Experimentally, Ni2MnIn (Fm-3m) has a formation enthalpy of -97.99 kJ/mol (298 K, direct reaction calorimetry).
Task: estimate the rev-vdW-DF2 result for Ni2MnIn [Fm-3m].
Answer: formation enthalpy -0.1 eV atom⁻¹